{"formula": "beta-dicalcium silicate", "sg": "P2₁/c", "case": "temperature: 300", "xc": "DFT-HSE06", "lattice thermal conductivity along c at 300 K by the Boltzmann equation in HSE06 [W/(m K)]": 2.23}
{"formula": "BeTe", "sg": "F-43m", "case": "temperature: 300", "xc": "DFT-HSE06", "lattice thermal conductivity along c at 300 K by the Boltzmann equation in HSE06 [W/(m K)]": 87.10}
{"formula": "Ge₂SiSb₃", "sg": "C2/m", "case": "temperature: 300", "xc": "HSE06+D3", "lattice thermal conductivity along c at 300 K by the Boltzmann equation in HSE06 [W/(m K)]": 5.23}
{"formula": "BaZr2O5", "sg": "C2/m", "case": "temperature: 300", "xc": "DFT-HSE06", "lattice thermal conductivity along c at 300 K by the Boltzmann equation in HSE06 [W/(m K)]": 1.54}
{"formula": "sulvanite copper niobium sulfide", "case": "temperature: 300", "xc": "DFT-HSE06", "lattice thermal conductivity along c at 300 K by the Boltzmann equation in HSE06 [W/(m K)]": 3.90, "lab value": "thermal conductivity = 2.71 W/(m K) (polycrystal, 323 K, laser flash)"}
{"formula": "CaPtTeO₆", "sg": "P312", "case": "temperature: 300", "xc": "DFT-HSE06", "lattice thermal conductivity along c at 300 K by the Boltzmann equation in HSE06 [W/(m K)]": 5.11}
{"formula": "Cu₂HgGeSeS₃", "sg": "Cm", "case": "temperature: 300", "xc": "DFT-HSE06", "lattice thermal conductivity along c at 300 K by the Boltzmann equation in HSE06 [W/(m K)]": 1.88}
{"formula": "MgGeTeO₆", "sg": "P-31c", "case": "temperature: 300", "xc": "DFT-HSE06", "lattice thermal conductivity along c at 300 K by the Boltzmann equation in HSE06 [W/(m K)]": 5.86}
{"formula": "SrPbO₂", "sg": "P2₁/m", "case": "temperature: 300", "xc": "HSE06+D3", "lattice thermal conductivity along c at 300 K by the Boltzmann equation in HSE06 [W/(m K)]": 1.65}
{"formula": "Sc₃GaO₆", "sg": "R-3", "case": "temperature: 300", "xc": "DFT-HSE06", "lattice thermal conductivity along c at 300 K by the Boltzmann equation in HSE06 [W/(m K)]": 11.71}
{"formula": "Mg2ZnO3", "sg": "Immm", "case": "temperature: 300", "xc": "DFT-HSE06", "lattice thermal conductivity along c at 300 K by the Boltzmann equation in HSE06 [W/(m K)]": 15.99}
{"formula": "Ga₅As₃Se₃", "sg": "Cm", "case": "temperature: 300, grain: 20", "xc": "DFT-HSE06", "lattice thermal conductivity along c at 300 K by the Boltzmann equation in HSE06 [W/(m K)]": 10.80}
{"formula": "La₂ZrO₅", "sg": "Pnma", "case": "temperature: 300", "xc": "DFT-HSE06", "lattice thermal conductivity along c at 300 K by the Boltzmann equation in HSE06 [W/(m K)]": 3.65}
{"formula": "ZnAs (zinc monoarsenide)", "sg": "Pbca", "case": "temperature: 300", "xc": "DFT-HSE06", "lattice thermal conductivity along c at 300 K by the Boltzmann equation in HSE06 [W/(m K)]": 3.45, "lab value": "thermal conductivity = 2 W/(m K) (295 K, total conductivity measured at 2-400 K)"}
{"formula": "K₂S₃ (potassium trisulfide)", "sg": "Cmc2₁", "case": "temperature: 300", "xc": "DFT-HSE06", "lattice thermal conductivity along c at 300 K by the Boltzmann equation in HSE06 [W/(m K)]": 0.59}
{"formula": "Ba₃CdNb₂O₉ (barium cadmium niobate)", "sg": "P-3c1", "case": "temperature: 300", "xc": "DFT-HSE06", "lattice thermal conductivity along c at 300 K by the Boltzmann equation in HSE06 [W/(m K)]": 1.43}